Computed values

| Formula | Space group | Case | measured | Theory | Remark | top zone-centre optical mode [1/cm] |
|---|---|---|---|---|---|---|
| NbZrW2C4 | P2/m | - | - | DFT-PBEsol | without LO-TO splitting | 702 |
| Mg4ZnTe5 | R-3m | - | - | PET-MAD-S 1.6 (machine-learned potential) | without LO-TO splitting | 272 |
| Ta4RhSn | I422 | - | - | DFT-HSE06 | without LO-TO splitting | 295 |
| Hf3SnO2 | C2/m | - | - | DFT-PBEsol | without LO-TO splitting | 508 |
| Fe3Pt2PdNi6 | Pmm2 | - | - | EAM (force field) | without LO-TO splitting | 291 |
| CoNiV2As4 | P-3m1 | - | - | SevenNet-l3i5 (machine-learned potential) | without LO-TO splitting | 261 |
| MoTlOF2 | P4/mmm | - | - | SevenNet-l3i5 (machine-learned potential) | without LO-TO splitting | 512 |
| KLiMoO4 | I-4 | - | - | PET-OMAD-S (machine-learned potential) | without LO-TO splitting | 896 |
| SrCuO2 | Cmmm | - | SrCuO2 (Cmcm): highest zone-centre phonon = 580 cm⁻¹ (single crystal, polarized far-infrared reflectivity fit) | DFT-HSE06 | without LO-TO splitting | 538 |
| NaBe4As3 | R-3m | - | - | SevenNet-l3i5 (machine-learned potential) | without LO-TO splitting | 513 |
| Sr3Ga | P4/mmm | - | - | DFT-PBEsol | without LO-TO splitting | 118 |
| FeRh2In3 | P4/mmm | - | - | DFT-PBEsol | not the ground state; without LO-TO splitting | 201 |
| CuNbS3 | C2/m | - | - | MACE-MPA-0 (machine-learned potential) | without LO-TO splitting | 411 |
| Al4Bi3Sb | I4mm | - | - | DFT-PBEsol | without LO-TO splitting | 308 |
| TaPt6Ga | P4/mmm | - | - | PET-MAD-S 1.6 (machine-learned potential) | without LO-TO splitting | 173 |
| PtCo3Pd | Imm2 | - | - | EAM (force field) | without LO-TO splitting | 261 |
| Zn4SnGeO8 | C2/m | - | - | SevenNet-l3i5+D3(BJ) (machine-learned potential) | without LO-TO splitting | 639 |
| Sn3SeTe2 | P-3m1 | +1% uniaxial strain along [0001] | - | PET-OMAD-S (machine-learned potential) | without LO-TO splitting | 135 |
| C2H3N (ethanenitrile) | P21/c | - | highest zone-centre phonon = 3000 cm⁻¹ (81 K, infrared transmission) | vdW-DF2 | without LO-TO splitting | 3038 |
| C10H7Sb3 | P-1 | at 3 GPa | - | rVV10 | without LO-TO splitting | 3107 |
| CS2 (carbon bisulfide) | Cmce | at 1 GPa | CS2 (Cmce) at ambient pressure: highest zone-centre phonon = 1530 cm⁻¹ (ATR infrared) | r²SCAN+D3(BJ) | without LO-TO splitting | 1576 |
| Ru2Ni3PtAl6 | P4/mmm | - | - | PET-OMat-S (machine-learned potential) | without LO-TO splitting | 397 |
| ZnCdSe4 | P21/c | - | - | DFT-PBEsol | without LO-TO splitting | 261 |
| LiZr3C2 | P63/mmc | - | - | PET-OMat-S (machine-learned potential) | without LO-TO splitting | 543 |
| TiTa2Mo6 | P-31m | - | - | SevenNet-0 (machine-learned potential) | without LO-TO splitting | 231 |
| Rb2FeSe2O6 | R-3m | - | - | DFT-PBEsol | without LO-TO splitting | 748 |
| Sc3PBi2 | P-3m1 | - | - | SevenNet-0 (machine-learned potential) | without LO-TO splitting | 290 |
| Ni3Cu5 | P4mm | - | - | PET-OMat-S (machine-learned potential) | without LO-TO splitting | 272 |
| Sr4Mg5La | P4/mmm | - | - | DFT-PBEsol | without LO-TO splitting | 183 |
| SnPd2SbBi2 | Cm | - | - | DFT-PBEsol | without LO-TO splitting | 140 |
| Ca2AlNbO6 | Fm-3m | - | - | SevenNet-l3i5 (machine-learned potential) | without LO-TO splitting | 864 |
| B5PN2Sb2 | I-4m2 | - | - | PET-OMAD-S (machine-learned potential) | without LO-TO splitting | 831 |